DFT (r2SCAN) run on Mg2NdSbO6 in R-3 finished: cell volume per atom = 13.2 Å³/atom
DFT (r2SCAN) run on Pd20Te7 in R-3 finished: formation enthalpy = -0.28 eV atom⁻¹
hybrid DFT (HSE06) run on MgAl2As2Te in Cmc21 finished: calculated band-gap energy = 2.70 eV
DFT (r2SCAN) run on Ga17ZnN18 in Cm (remark: the magnetic order is undecided) finished: maximum on-site magnetic moment = 0.24 μB, magnetisation μ0M = 0.00 T, absolute spin polarisation at the Fermi level = 0.00 %, energy of the lowest non-ferromagnetic order relative to the ferromagnetic state = -2 meV per magnetic atom
r²SCAN+rVV10 run on CdCO3·H2O in C2/c finished: cell volume per atom = 9.8 Å³/atom
r²SCAN+rVV10 run on SnIn2MgN4 in Pc finished: theoretical density = 6.09 g cm⁻³, energy relative to competing phases = 1 meV per atom, cohesive energy Ec = 4.06 eV atom⁻¹
DFT (r2SCAN) run on PtIr6Mg4As6 in Im-3m, (321) surface plane finished: specific surface energy = 1.14 J/m²
DFT (r2SCAN) run on Hf2Zr2Tl2C3 in P-3m1, (0001) surface finished: specific surface energy = 0.47 J/m²
PBEsol ΔSCF, scaled to measurement run on GdNaI4 in P2/c finished: predicted lowest Ce³⁺ 4f → 5d excitation energy = 3.32 eV
r²SCAN+U run on VHfO3 in R-3 finished: cell volume per atom = 11.8 Å³/atom
r²SCAN+rVV10 run on Ta4AsSe in Pmma finished: formation enthalpy = -0.49 eV atom⁻¹
hybrid DFT (HSE06) run on MgGe2SeCl4 in P3m1 finished: calculated Eg^dir = 2.72 eV, bandgap calculated with spin–orbit coupling (SOC) = 2.56 eV
DFT (r2SCAN) run on Pt42Ni5Ca in P-6m2, (0001) surface plane (remark: on the CaPt3 side of (0001), O next to Ca and Pt, H to Pt) finished: final-state energy for H2O dissociation onto adjacent sites (r2SCAN) = -0.85 eV
B3LYP run on stannite Cu2ZnGeS4 in I-42m finished: cell volume per atom = 19.8 Å³/atom
r²SCAN+DMFT at 600 K with a fixed double counting, paramagnetic run on Mn3WB4 in Pm, double counting: fixed, kelvin: 600 finished: gap in the paramagnetic DMFT spectral function = 0.0 eV, largest single-axis instantaneous local moment from dynamical mean-field theory = 2.37 μB
DFT (r2SCAN) run on wurtzite LiF in P63mc finished: formation enthalpy = -3.14 eV atom⁻¹ [experiment: LiF (Fm-3m): formation enthalpy = -147.45 kcal/mol, or -3.197 eV/atom (single crystal, 298.15 K)]
DFT (r2SCAN) run on CrSr2GeO6 in Fm-3m finished: formation enthalpy = -2.55 eV atom⁻¹
DFT (r2SCAN) run on LuScCl6 in R-3, (01-12) surface finished: ΔE_ads(CO) with the XC functional of this run = -0.61 eV
DFT (r2SCAN) run on Al14As3P11 in P3 finished: high-frequency dielectric constant ε∞ (r2SCAN) = 7.56
DFT (r2SCAN) run on kyanite-type Al2GeO5, (010) surface plane finished: ionisation energy = 7.41 eV
DFT (r2SCAN) run on AlOs3Si2 in P-3m1, (10-10) surface plane finished: specific surface energy = 2.61 J/m²
r²SCAN+rVV10 run on Sn3O4F4 in C2/c finished: total magnetic moment per atom = 0.00 Bohr magnetons per atom
DFT (r2SCAN) run on KC3ON4H in C2/c finished: total magnetic moment per atom = 0.00 Bohr magnetons per atom
r²SCAN+rVV10 run on tetragonal SrTiO3 in I4/mcm finished: total magnetic moment per atom = 0.00 Bohr magnetons per atom
hybrid DFT (HSE06) run on ordered Mg0.9375Cd0.0625O in R-3m finished: total magnetic moment per atom = 0.00 Bohr magnetons per atom
r²SCAN+U run on PtNiO3 in P21/c (remark: the magnetic order is undecided) finished: maximum on-site magnetic moment = 1.66 μB, magnetisation μ0M = 0.00 T, energy of the lowest non-ferromagnetic order relative to the ferromagnetic state = 0.0 meV per magnetic atom
DFT (r2SCAN) run on Ti2ReGa5 in P4/mmm, (101) surface finished: specific surface energy = 1.45 J/m²
r²SCAN+rVV10 run on Hf2Si3Se in Cmcm finished: incompressibility = 129 GPa
DFT (r2SCAN) run on Ni3Y in P-4m2, neutral V_{Ni}, Ni-rich chemical potentials finished: E_f = 0.34 eV
a learned potential, on slabs that it relaxed and DFT didn't run on Ga4Hf2Mg2Sc5B16 in P-6m2 finished: ⟨γ⟩_Wulff (MLIP-relaxed slabs, not DFT-relaxed) = 1.38 J/m², area fraction of the dominant facet family in the Wulff shape (MLIP-relaxed slabs, no DFT relaxation) = 60 %, flatness of the equilibrium crystal shape from slabs relaxed with a machine-learning potential rather than DFT = 3.64, elongation of the Wulff construction from slabs optimized with a machine learning interatomic potential but not with DFT = 1, sphericity of the equilibrium crystal shape from slabs relaxed with a machine-learning potential rather than DFT = 0.72
r²SCAN+rVV10 run on BeY2Te4 in Pnma, (111) surface plane finished: specific surface energy = 0.58 J/m²
r²SCAN+rVV10 run on chalcopyrite AlCuS2 in I-42d, (110) surface plane finished: specific surface energy = 0.78 J/m²